We ran r²SCAN+rVV10 on SnGa2CdAs4 [I-4, No. 82] (temperature: 300) and found that its c-axis lattice thermal conductivity at 300 K from the Boltzmann transport equation with r2SCAN is 10.92 W/m·K.
When AlGaO3 [R-3, No. 148] (temperature: 300) is calculated with DFT-r2SCAN, the c-axis lattice thermal conductivity at 300 K from the Boltzmann transport equation with r2SCAN is 17.56 W/m·K.
When Cd2BaSb2 [Pnma, No. 62] (temperature: 300) is calculated with r²SCAN+rVV10, the c-axis lattice thermal conductivity at 300 K from the Boltzmann transport equation with r2SCAN is 0.61 W/m·K.
We ran DFT-r2SCAN on TiGe7O16 [Cmmm, No. 65] (temperature: 300) and found that its c-axis lattice thermal conductivity at 300 K from the Boltzmann transport equation with r2SCAN is 31.04 W/m·K.
When ScTlSe2 [P6_3/mmc, No. 194] (temperature: 300) is calculated with DFT-r2SCAN, the c-axis lattice thermal conductivity at 300 K from the Boltzmann transport equation with r2SCAN is 1.04 W/m·K.
When Cs2Tl2PdSn2Te9 [Fmmm] (temperature: 300) is calculated with r²SCAN+rVV10, the c-axis lattice thermal conductivity at 300 K from the Boltzmann transport equation with r2SCAN is 0.47 W/m·K.
When In6Cu3TlGeSe13 [R3, No. 146] (temperature: 300) is calculated with r²SCAN+rVV10, the c-axis lattice thermal conductivity at 300 K from the Boltzmann transport equation with r2SCAN is 0.32 W/m·K.
When Zn2AgTlAs2S6 [I222, No. 23] (temperature: 300) is calculated with DFT-r2SCAN, the c-axis lattice thermal conductivity at 300 K from the Boltzmann transport equation with r2SCAN is 0.54 W/m·K.
We ran DFT-r2SCAN on AlCsSeS [Cc, No. 9] (temperature: 300) and found that its c-axis lattice thermal conductivity at 300 K from the Boltzmann transport equation with r2SCAN is 2.15 W/m·K.
When In8Sr3BaGe15 [R3, No. 146] (temperature: 300) is calculated with DFT-r2SCAN, the c-axis lattice thermal conductivity at 300 K from the Boltzmann transport equation with r2SCAN is 0.30 W/m·K.
We ran DFT-r2SCAN on Pd6ThO8 [Fm-3m] (temperature: 300) and found that its c-axis lattice thermal conductivity at 300 K from the Boltzmann transport equation with r2SCAN is 32.92 W/m·K and its r2SCAN isotope effect P = (κ_pure − κ_nat)/κ_nat on the lattice thermal conductivity at 300 K is 11.2 %.
When ordered CdSe0.5S0.5 [I-42d, No. 122] (temperature: 300, grain: 50) is calculated with DFT-r2SCAN, the c-axis lattice thermal conductivity at 300 K from the Boltzmann transport equation with r2SCAN is 7.63 W/m·K and the proportion of κ_lat remaining with grain-boundary scattering in 50 nm grains at 300 K (r²SCAN meta-GGA) is 30 %.
We ran r²SCAN+rVV10 on HgGa2SiAs4 [I-42m] (temperature: 300, grain: 50) and found that its c-axis lattice thermal conductivity at 300 K from the Boltzmann transport equation with r2SCAN is 6.43 W/m·K and its κL/κL,bulk for 50 nm grains at 300 K (r2SCAN+vdW) is 41 %.
When half-Heusler FeTaSb [F-43m, No. 216] (temperature: 300) is calculated with DFT-r2SCAN, the c-axis lattice thermal conductivity at 300 K from the Boltzmann transport equation with r2SCAN is 31.01 W/m·K. In the lab, FeTaSb (F-43m) shows a thermal conductivity of 8.8 W/(m K) (polycrystal, 295 K, laser flash).
We ran DFT-r2SCAN on AlSi4C4N [R3m, No. 160] (temperature: 300) and found that its c-axis lattice thermal conductivity at 300 K from the Boltzmann transport equation with r2SCAN is 189.93 W/m·K.
When Sn5Ba3KSbO16 [P2_1/m, No. 11] (temperature: 300) is calculated with DFT-r2SCAN, the c-axis lattice thermal conductivity at 300 K from the Boltzmann transport equation with r2SCAN is 5.09 W/m·K.
We ran DFT-r2SCAN on dilithium metasilicate (Li2SiO3) [Cmc2_1, No. 36] (temperature: 300) and found that its c-axis lattice thermal conductivity at 300 K from the Boltzmann transport equation with r2SCAN is 15.78 W/m·K.
We ran DFT-r2SCAN on Ag5Li3Si4P8 [P2, No. 3] (temperature: 300) and found that its c-axis lattice thermal conductivity at 300 K from the Boltzmann transport equation with r2SCAN is 0.94 W/m·K.
When WAlO4 [C2/m, No. 12] (temperature: 300) is calculated with DFT-r2SCAN, the c-axis lattice thermal conductivity at 300 K from the Boltzmann transport equation with r2SCAN is 27.25 W/m·K.
When Al4GeAs2Se [I-4] (temperature: 300) is calculated with DFT-r2SCAN, the c-axis lattice thermal conductivity at 300 K from the Boltzmann transport equation with r2SCAN is 34.87 W/m·K and the r2SCAN isotope effect P = (κ_pure − κ_nat)/κ_nat on the lattice thermal conductivity at 300 K is 4.6 %.
We ran r²SCAN+rVV10 on Be2SiTe4 [I-4] (temperature: 300) and found that its c-axis lattice thermal conductivity at 300 K from the Boltzmann transport equation with r2SCAN is 10.08 W/m·K.
We ran DFT-r2SCAN on β-YDS [C2/m, No. 12] (temperature: 300) and found that its c-axis lattice thermal conductivity at 300 K from the Boltzmann transport equation with r2SCAN is 8.29 W/m·K. Experiment gives Y2Si2O7 (C2/m) a thermal conductivity of 5.4 W/(m K) (295 K).
When InZn2AuSb8 [P2_1, No. 4] (temperature: 300) is calculated with DFT-r2SCAN, the c-axis lattice thermal conductivity at 300 K from the Boltzmann transport equation with r2SCAN is 2.68 W/m·K.
When WSiP3 [P3m1, No. 156] (temperature: 300) is calculated with r²SCAN+rVV10, the c-axis lattice thermal conductivity at 300 K from the Boltzmann transport equation with r2SCAN is 2.41 W/m·K.